- SbVSe<sub>4</sub> (space group P-6m2, No. 187), alternating spin-up and spin-down (0001) planes: LDA theoretical band gap 0.00 eV
- HfGe<sub>2</sub>SiO<sub>8</sub> (space group Pm, No. 6), +0.8% equibiaxial strain in (001): PBEsol longest distance from Hf to its first shell of neighbours 2.105 Å, strain normal to the (001) plane -0.862 %
- anatase-type ZrO<sub>2</sub> (space group I4<sub>1</sub>/amd, No. 141), -1.5% equibiaxial strain in (001): PBEsol energy relative to the unstrained cell 5.272 meV/atom, mean in-plane stress, positive in tension -3.785 GPa
- ordered Ge<sub>0.9</sub>Si<sub>0.1</sub> (space group R3m, No. 160): PBEsol lattice constant a 3.992 Å, lattice constant c 48.83 Å, density 5.040 g/cm³, mean distance to the nearest neighbour 2.436 Å, shortest distance from Ge to its first shell of neighbours 2.399 Å, longest distance from Ge to its first shell of neighbours 2.460 Å
- Zr<sub>7</sub>N<sub>4</sub>O<sub>8</sub> (space group P-1, No. 2): PBE energy of formation -2.77 eV/atom
- CdMnTe2 (space group P-3m1): r2SCAN (remark: not the ground state) theoretical band gap 0.00 eV; vs observed: CdMnTe2 (alloy, F-43m): band gap 2.1 eV (293 K, optical absorption edge)
- Li<sub>3</sub>Zn (space group Fm-3m, No. 225): PET-OMat-S (machine-learned potential) lowest optical phonon at the zone centre (negative if imaginary) 168.4 cm⁻¹
- Cs<sub>2</sub>PbGeCl<sub>6</sub> (space group P4/mmm, No. 123): PET-OMat-S (machine-learned potential) energy of formation -1.59 eV/atom
- ordered AlP<sub>0.5</sub>As<sub>0.5</sub> (space group R3m, No. 160): r2SCAN volume 21.7 Å³/atom
- cubic perovskite CaHfO3 (space group Pm-3m), at 9 GPa: HSE06@PBE theoretical band gap 5.65 eV
- RbSb<sub>2</sub> (space group Fd-3m, No. 227): PBEsol density 5.621 g/cm³, mean distance to the nearest neighbour 3.438 Å, lattice constant a 9.195 Å, mean distance from the Rb site to its 16 nearest neighbours 3.855 Å
- Ga6NAs5 (space group P3m1): MACE-MPA-0+D3(BJ) (machine-learned potential) volume 21.0 Å³/atom
- KLaPt<sub>2</sub>Sb<sub>2</sub> (space group Pmm2, No. 25): vdW-DF-cx (remark: doubtful: it includes the strain energy of another functional's geometry) energy of formation -0.66 eV/atom
- K<sub>2</sub>BiSbTe<sub>4</sub> (space group C2/m, No. 12): r2SCAN theoretical smallest direct gap 1.640 eV
- wurtzite CdTe (space group P6<sub>3</sub>mc, No. 186): PET-OMAD-S (machine-learned potential) shear modulus (Hill average) 13.06 GPa, Young's modulus (Hill average) 35.38 GPa, elastic constant C11 57.73 GPa, elastic constant C12 33.81 GPa, elastic constant C13 28.13 GPa, elastic constant C33 69.25 GPa; vs observed: CdTe (F-43m): shear modulus 14.2 GPa; CdTe (cubic, F-43m): Young's modulus 36.52 GPa
- HfS<sub>2</sub>, freestanding sheet: LDA mean distance to the nearest neighbour 2.511 Å, height between the outermost atoms 2.877 Å, lattice constant a 3.564 Å, mean distance from the Hf site to its 6 nearest neighbours 2.511 Å